Simulation summary

PBE gives GaSe in P6₃mc a volume of 28.7 Å³/atom. Experimentally, it has a volume of 24.41 Å³/atom (diffraction).
r2SCAN0 gives Cs₂CaCl₄ in I4/mmm a volume of 35.6 Å³/atom.
r2SCAN predicts that MgGa2GeN4 in I-42m has a density of 5.27 g/cm³, an energy above competing phases of 24 meV/atom and a cohesive energy of 4.47 eV/atom.
r2SCAN+U predicts that ordered W₀.₅Mo₀.₅O₂ in Cmmm has a density of 8.08 g/cm³ and an energy above competing phases of -52 meV/atom.
r2SCAN+D4 predicts that POIBr2 in Pnma has a formation energy of -0.76 eV/atom.
r2SCAN predicts that NaFeZr₂F₁₁ in C2/m has a largest atomic moment of 3.44 μB, a magnetisation of 0.00 T and a lead of parallel spins over the best other order of -1 meV per magnetic atom.
HSE06 gives LaBO3 in Pnma a calculated least direct gap of 6.72 eV.
r2SCAN predicts that ScAu₂Cd in Fm-3m has a shear modulus of 30 GPa and a Young's modulus of 83 GPa.
r2SCAN gives BaHgPb in P-6m2 a formation energy of -0.62 eV/atom.
r2SCAN+rVV10 predicts that RaLu₂Se₂Br₄ in P2₁/m has a density of 5.99 g/cm³, an energy above competing phases of 88 meV/atom and a cohesive energy of 4.60 eV/atom.
r2SCAN+D4 gives Ag₅BiSe₄ in P2/c a volume of 22.5 Å³/atom.
r2SCAN fit to orders predicts that Cd2Cr3RhSe8 in C2/c (transition: Curie) has a Curie-Weiss temperature by the fit to orders of 176 K.
r2SCAN gives thortveitite-type Ni₂As₂O₇ a density of 4.97 g/cm³, an energy above competing phases of 37 meV/atom and a cohesive energy of 4.45 eV/atom.
r2SCAN+D4 predicts that Nb2Se3S in P3m1 has a density of 5.68 g/cm³ and a states at Fermi level of 0.34 per eV per atom.
r2SCAN gives VCr₂B₂ in Pmma a formation energy of -0.45 eV/atom.
r2SCAN gives Mn₈Ni₆Ge₃ in Pm-3m a magnetic moment of 0.00 μB/atom.
r2SCAN+rVV10 predicts that CsAg2TaS4 in Ama2 has a formation energy of -0.91 eV/atom.
G₀W₀@r2SCAN, before the exciton gives alpha-HfNBr a calculated band gap by G0W0, before the exciton of 3.51 eV.
HSEsol predicts that KZnP in P63/mmc has a volume of 23.8 Å³/atom. Measurements on it find a volume of 24.48 Å³/atom (diffraction).
r2SCAN gives NaCu3S3 in P-6m2 a density of 4.29 g/cm³, an energy above competing phases of 86 meV/atom, a cohesive energy of 3.55 eV/atom and a states at Fermi level of 0.49 per eV per atom.
r2SCAN gives LiTi₃Ga₄ in P-4m2 a volume of 15.8 Å³/atom.
r2SCAN+rVV10 gives PaSbTe in P4/nmm a magnetic moment of 0.00 μB/atom.
PBE predicts that V₃PtB₄ in Pmmm has a magnetic moment of 0.00 μB/atom.
r2SCAN+rVV10 gives RbZnBr₃ in Pm-3m a calculated band gap of 0.81 eV.